DFT-PBEsol gives B3 Ga1 P4 (P-43m) an enthalpy of formation of -0.22 eV/atom.
DFT-PBE gives Co2 Pt1 Si4 Ti1 (Pm) a unit-cell parameter a of 5.508 Å, a lattice parameter b of 3.226 Å, a unit cell dimension c of 6.140 Å, a crystallographic density Dx of 7.200 g/cm^3, a ⟨dNN⟩ of 2.348 Å and an angle β between the conventional lattice vectors a and c of 90.50 deg.
GFN1-xTB (tight binding) predicts that Mo3 S6 Se2 Ta1 (Pm) has a density of states within about 0.4 eV of the Fermi energy of 0.302 states/eV per atom.
HSE03 gives a sheet of MoSe2 (+2.4% uniaxial strain in its plane, at right angles to a shortest lattice vector) an EA of 3.87 eV.
bond-order (force field) gives ordered Cd0.5Zn0.5Te (R3m) ((0001) plane strained biaxially by -1.5%) a cell volume per atom of 30.1 A^3/atom.
DFT (LDA) gives ordered HgSe0.2Te0.8 (R3m) an enthalpy of formation of -0.11 eV/atom.
HSE06@PBE predicts that RbAuSe (Cmcm) (+4.5% biaxial strain in the (001) plane, other dimensions held) has a theoretical VBM–CBM gap of 2.57 eV.
GW (G0W0 from PBE) gives Al3BP4 (P-43m) a theoretical minimum direct energy gap of 1.908 eV.
DFT-PBEsol predicts that Cu1 Hf2 Ni1 (Amm2) has an enthalpy of formation of -0.31 eV/atom.
DFT-PBEsol predicts that SiGe (P3m1) (+3.6% biaxial strain in the (0001) plane, other dimensions held) (remark: without LO-TO splitting) has a maximum zone-center phonon frequency (no LO-TO splitting) of 432 1/cm. In experiments on Si0.5Ge0.5 (diamond-type random alloy, Fd-3m), the highest zone-centre phonon is 490 cm⁻¹ (film, 300 K, Raman scattering).
DFT-PBE gives C2 Mn1 Ni4 Si1 (I4/mcm) an enthalpy of formation of 0.14 eV/atom.
DFT-PBEsol predicts that SnSiO4 (P2) (at 1.5 GPa) has a cell volume per atom of 13.4 A^3/atom.